{"compound": "K2HSBr", "space_group": "#11", "method": "PBEsol", "V/N [Å3/atom]": 27.5}
{"compound": "SnGeSeTe", "space_group": "#11", "method": "optB88-vdW", "V/N [Å3/atom]": 29.1}
{"compound": "LuAl2N3", "space_group": "#44", "method": "AM05", "V/N [Å3/atom]": 12.2}
{"compound": "CdGeIn4O8", "space_group": "#160", "method": "rMS-RPBEl", "V/N [Å3/atom]": 14.4}
{"compound": "Mg2PdPtH8", "space_group": "#12", "method": "HSE12+SOC", "V/N [Å3/atom]": 9.4}
{"compound": "Zr6NiGa2", "space_group": "P-62m", "system": "at 2 GPa", "method": "OFR2", "V/N [Å3/atom]": 19.2}
{"compound": "RbIrS2", "space_group": "#166", "method": "PET-OMAD-S (machine-learned potential)", "V/N [Å3/atom]": 20.5}
{"compound": "In3N2", "space_group": "#166", "method": "HSE06+D3(BJ)", "V/N [Å3/atom]": 14.6}
{"compound": "Sc2PBi", "space_group": "#194", "method": "HSE06", "V/N [Å3/atom]": 22.5}
{"compound": "CdIn2PbAs4", "space_group": "#121", "method": "r2SCAN", "V/N [Å3/atom]": 29.2}
{"compound": "HfPbO4", "space_group": "#109", "method": "PET-MAD-S 1.6 (machine-learned potential)", "V/N [Å3/atom]": 13.3}
{"compound": "Al2GaSb3", "space_group": "R3", "method": "PBEsol", "V/N [Å3/atom]": 28.9}
{"compound": "Mg4SbAs7", "space_group": "#1", "method": "MS2", "V/N [Å3/atom]": 27.8}
{"compound": "Cd3Hg2Se5", "space_group": "I-4m2", "system": "-2% uniaxial strain along [100]", "method": "LDA", "V/N [Å3/atom]": 27.6}
{"compound": "L12 TiNi3", "space_group": "#221", "method": "LDA", "V/N [Å3/atom]": 10.9, "experiment": "TiNi3 (P63/mmc): volume 11.67 Å³/atom (diffraction)"}
{"compound": "InAlS2", "space_group": "#15", "method": "SG4", "V/N [Å3/atom]": 22.8}